When BGaP2 [P3m1, No. 156] (+1.6% equibiaxial strain in (11-20)) is calculated with DFT (r2SCAN), the lattice constant a is 3.546 Å, the cell parameter along the c axis is 12.03 Å, the density is 3.654 g/cm^3, the average nearest-neighbor distance is 2.118 Å, the shortest Ga–neighbor distance in the first coordination shell is 2.261 Å and the distance from gallium to the furthest atom in its first coordination sphere is 2.386 Å.

When MnFeCo4Ga2 [R-3m] (R-3m order with 100% unlike pairs) is calculated with DFT (r2SCAN), the lattice constant a is 4.015 Å, the cell parameter along the c axis is 19.67 Å, the density is 8.816 g/cm^3 and the average nearest-neighbor distance is 2.443 Å.

We ran hybrid DFT (HSE06) on CdMgO2 [Cmc21, No. 36] and found that its lattice constant a is 3.160 Å, its b lattice parameter is 12.71 Å, its cell parameter along the c axis is 5.191 Å, its density is 5.377 g/cm^3 and its average nearest-neighbor distance is 2.035 Å.

We ran DFT (r2SCAN) on Au6GaPd [I4/mmm, No. 139] and found that its lattice constant a is 3.996 Å, its cell parameter along the c axis is 16.95 Å, its density is 16.66 g/cm^3 and its average nearest-neighbor distance is 2.827 Å.

We ran DFT (r2SCAN) on Nb2O6Sc [P21, No. 4] (+1% [100] uniaxial strain) and found that its lattice constant a is 5.779 Å, its b lattice parameter is 4.730 Å, its cell parameter along the c axis is 7.887 Å, its density is 5.050 g/cm^3, its average nearest-neighbor distance is 1.989 Å and its shortest Nb–neighbor distance in the first coordination shell is 1.929 Å.

We ran hybrid DFT (HSE06) on Al2AuCuSe4 [I-4, No. 82] (under 2 GPa pressure) and found that its lattice constant a is 5.702 Å, its cell parameter along the c axis is 11.02 Å, its density is 5.841 g/cm^3, its average nearest-neighbor distance is 2.412 Å, its shortest Au–neighbor distance in the first coordination shell is 2.580 Å and its distance from gold to the furthest atom in its first coordination sphere is 2.580 Å.

We ran DFT-PBEsol on AlNaSi [P4/nmm, No. 129] and found that its lattice constant a is 4.104 Å, its cell parameter along the c axis is 7.294 Å, its density is 2.110 g/cm^3, its average nearest-neighbor distance is 2.744 Å, its shortest Na–neighbor distance in the first coordination shell is 3.110 Å and its distance from sodium to the furthest atom in its first coordination sphere is 3.521 Å. As measured, it has a = 4.122, c = 7.363 Å (anti-PbFCl type, single crystal, single-crystal XRD).

We ran DFT (r2SCAN) on IrTe3Y4 [Cmmm, No. 65] (Cmmm configuration) and found that its lattice constant a is 8.844 Å, its b lattice parameter is 12.31 Å, its cell parameter along the c axis is 4.219 Å, its density is 6.729 g/cm^3 and its average nearest-neighbor distance is 2.930 Å.

When Co4Ni [Immm, No. 71] is calculated with DFT (r2SCAN), the lattice constant a is 2.463 Å, the b lattice parameter is 3.507 Å, the cell parameter along the c axis is 12.37 Å, the density is 9.149 g/cm^3, the average nearest-neighbor distance is 2.463 Å and the shortest Co–neighbor distance in the first coordination shell is 2.463 Å.

We ran DFT (r2SCAN) on Cu2GaTe4Zn [I-4, No. 82] (-0.5% [100] uniaxial strain) and found that its lattice constant a is 5.978 Å, its cell parameter along the c axis is 12.04 Å, its density is 5.964 g/cm^3, its average nearest-neighbor distance is 2.572 Å, its shortest Zn–neighbor distance in the first coordination shell is 2.633 Å and its distance from zinc to the furthest atom in its first coordination sphere is 2.634 Å.

We ran DFT-PBEsol on BIn5P6 [C2/m, No. 12] (under 10 GPa pressure) and found that its lattice constant a is 18.77 Å, its b lattice parameter is 3.640 Å, its cell parameter along the c axis is 6.423 Å, its density is 6.198 g/cm^3, its average nearest-neighbor distance is 2.380 Å and its shortest In–neighbor distance in the first coordination shell is 2.550 Å.

We ran hybrid DFT (HSE06) on AgAuO4Sr2 [C2/m, No. 12] and found that its lattice constant a is 7.248 Å, its b lattice parameter is 9.563 Å, its cell parameter along the c axis is 3.632 Å, its density is 7.179 g/cm^3, its average nearest-neighbor distance is 2.159 Å and its lattice parameter β (conventional cell) is 91.56 deg.

We ran DFT (r2SCAN) on YV2Ru3 [P4/mmm] (at 9 GPa) and found that its lattice constant a is 2.979 Å, its cell parameter along the c axis is 10.03 Å, its density is 9.219 g/cm^3, its average nearest-neighbor distance is 2.588 Å, its shortest Ru–neighbor distance in the first coordination shell is 2.484 Å and its distance from ruthenium to the furthest atom in its first coordination sphere is 2.979 Å.

When Li2MnScSe4 [P2/m, No. 10] is calculated with DFT (r2SCAN), the lattice constant a is 6.539 Å, the b lattice parameter is 3.806 Å, the cell parameter along the c axis is 6.709 Å, the density is 4.514 g/cm^3, the average nearest-neighbor distance is 2.659 Å and the lattice parameter β (conventional cell) is 108.8 deg.

When Cd2SSe [P3m1, No. 156] is calculated with DFT-PBEsol, the lattice constant a is 4.215 Å, the cell parameter along the c axis is 6.884 Å, the density is 5.265 g/cm^3 and the average nearest-neighbor distance is 2.555 Å.

When B2 GaRu [Pm-3m, No. 221] is calculated with DFT (r2SCAN), the lattice constant a is 3.000 Å, the density is 10.50 g/cm^3, the average nearest-neighbor distance is 2.598 Å, the shortest Ga–neighbor distance in the first coordination shell is 2.598 Å and the distance from gallium to the furthest atom in its first coordination sphere is 2.598 Å. Experiment gives GaRu (Pm-3m) a = 3.01 Å (diffraction).

When AuIn2IrMg4 [P-6m2, No. 187] is calculated with DFT (r2SCAN), the lattice constant a is 4.643 Å, the cell parameter along the c axis is 8.576 Å, the density is 7.427 g/cm^3 and the average nearest-neighbor distance is 2.718 Å.

When Ga8S3Se5 [P3m1, No. 156] (under 0.5 GPa pressure) is calculated with HSE06+D3, the lattice constant a is 3.685 Å, the cell parameter along the c axis is 31.86 Å, the density is 4.649 g/cm^3, the average nearest-neighbor distance is 2.405 Å, the shortest Ga–neighbor distance in the first coordination shell is 2.356 Å and the distance from gallium to the furthest atom in its first coordination sphere is 2.452 Å.

When Br4Cl2Ge3 [P-3m1, No. 164] is calculated with r2SCAN+rVV10, the lattice constant a is 3.952 Å, the cell parameter along the c axis is 18.50 Å, the density is 4.035 g/cm^3, the average nearest-neighbor distance is 2.753 Å, the shortest Ge–neighbor distance in the first coordination shell is 2.686 Å and the distance from germanium to the furthest atom in its first coordination sphere is 2.809 Å.

We ran DFT-PBEsol on CsCl-type CoSi [Pm-3m] (-1% uniaxial strain along [111]) and found that its lattice constant a is 2.750 Å, its density is 6.947 g/cm^3, its average nearest-neighbor distance is 2.360 Å, its shortest Co–neighbor distance in the first coordination shell is 2.360 Å, its distance from cobalt to the furthest atom in its first coordination sphere is 2.389 Å and its mean lateral strain ε_lat is 0.355 %. When unstrained CoSi (cubic, P213) is measured, the density is 6.6 g/cm³.

We ran hybrid DFT (HSE06) on Mg2C3 (magnesium sesquicarbide) [Pnnm, No. 58] (under 12 GPa pressure) and found that its lattice constant a is 5.159 Å, its b lattice parameter is 6.172 Å, its cell parameter along the c axis is 3.546 Å, its density is 2.490 g/cm^3, its average nearest-neighbor distance is 1.634 Å and its shortest C–neighbor distance in the first coordination shell is 1.308 Å. Experimentally, Mg2C3 (Pnnm) has a = 5.279 Å (powder X-ray diffraction, on the paper's own axes). Experimentally, Mg2C3 (Pnnm) at ambient pressure has a density of 2.204 g/cm³ (X-ray).

We ran DFT (r2SCAN) on Si2GeSn [P2/m] (+0.5% biaxial strain in the (010) plane) and found that its lattice constant a is 7.104 Å, its b lattice parameter is 4.062 Å, its cell parameter along the c axis is 7.145 Å, its density is 4.229 g/cm^3, its average nearest-neighbor distance is 2.465 Å and its shortest Ge–neighbor distance in the first coordination shell is 2.427 Å.

We ran DFT (r2SCAN) on Mg3O4Zn [R-3m, No. 166] and found that its lattice constant a is 2.983 Å, its cell parameter along the c axis is 58.36 Å, its density is 4.482 g/cm^3 and its average nearest-neighbor distance is 2.100 Å.

We ran r2SCAN+rVV10 on SnTe (tin telluride) [Pnma, No. 62] and found that its lattice constant a is 12.26 Å, its b lattice parameter is 4.426 Å, its cell parameter along the c axis is 4.777 Å, its density is 6.315 g/cm^3, its average nearest-neighbor distance is 2.952 Å and its shortest Sn–neighbor distance in the first coordination shell is 2.952 Å. In experiments on SnTe (Fm-3m), the density is 6.48 g/cm³.